Simulation summary

Calculations on CsIBr2 (P63/mmc) with HSE06 yield a computed minimum direct energy gap of 3.232 eV and a hole conductivity effective mass (directional harmonic mean) of 2.177 m_e. Calculations on Si2Se2SO (C2) with evGW@r²SCAN yield a computed band gap Eg of 4.8 eV. Calculations on ZnSc2Hf (P4/mmm) with r2SCAN yield a formation energy of -0.2 eV per atom. With optB88-vdW, we obtain for LaNbS4 (I41/a) (remark: doubtful: it includes the strain energy of another functional's geometry) a formation energy of -1.6 eV per atom. Calculations on ScIr2AuB2 (Cmmm) with PET-OMat-S (machine-learned potential) (remark: without LO-TO splitting) yield a maximum zone-center phonon frequency (no LO-TO splitting) of 627 cm-1. With WC, we obtain for K2AuAs (Cmcm) (remark: doubtful) a hole conductivity effective mass (directional harmonic mean) of 1.334 m_e. With r2SCAN, we obtain for MgCd3SSe3 (R3m) (+1% biaxial strain in the (0001) plane) (remark: without LO-TO splitting) a maximum zone-center phonon frequency (no LO-TO splitting) of 303 cm-1. With r2SCAN, we obtain for Si5C (P3m1) (ε_biax = +0.8% in the (0001) plane) a lowest ω_opt(Γ) (< 0 if imaginary) of 109.6 cm-1. With optB88-vdW, we obtain for ScTlSe2 (P63/mmc) (on the lattice of YTlSe2) a computed minimum direct energy gap of 1.192 eV. Calculations on In5As3SO2 (Pmm2) with MACE-MPA-0+D3(BJ) (machine-learned potential) yield an average volume per atom of 26 Å3/atom. Calculations on Ca6PtAg (Amm2) (under uniaxial strain of +1.5% in the [010] direction) with HSE12+SOC yield a computed band gap Eg of 0.0 eV. With mTASK, we obtain for ZnHg2Cu3 (P-3m1) a computed band gap Eg of 0.0 eV. Calculations on GaAl4N2P3 (I-4m2) with PBEsol (remark: without LO-TO splitting) yield a maximum zone-center phonon frequency (no LO-TO splitting) of 579 cm-1. Calculations on Sn2TeS2 (C2/m) with LDA (remark: doubtful: the cell and its end members may not have kept one structure) yield an alloy formation enthalpy from the P-3m1 parent compounds Sn2Te3 and Sn2S3 of 5.020 meV/atom. Measurements on unstrained VPt3 (I4/mmm) find a = 3.839, c = 7.796 Å (diffraction). Calculations on TiAl3-type VPt3 (ε_biax = +3% in the (100) plane) with r2SCAN yield a lattice parameter c of 8.141 Å, a density of 17.49 g/cm3, an average nearest-neighbor distance of 2.727 Å, a shortest Pt nearest-neighbour distance of 2.727 Å, a d_max from Pt to its first coordination shell of 2.869 Å and an out-of-plane strain normal to (100) of -3.336 %. Calculations on NbTi5C6 (P-3m1) with PBEsol yield an intrinsic resistivity at 300 K of 24 micro-ohm cm.